Benchmark for NaCaAsO4 (Pnma)

### Volume
| source | value | notes |
|---|---|---|
| lab | 14.32 Å³/atom | 173 K, diffraction |
| PET-OMat-S (machine-learned potential) | 14.87 Å³/atom | calculated |
| GGA-PBE | 14.78 Å³/atom | calculated |
| r2SCAN meta-GGA | 14.21 Å³/atom | calculated |
| SevenNet-0 (machine-learned potential) | 14.89 Å³/atom | calculated |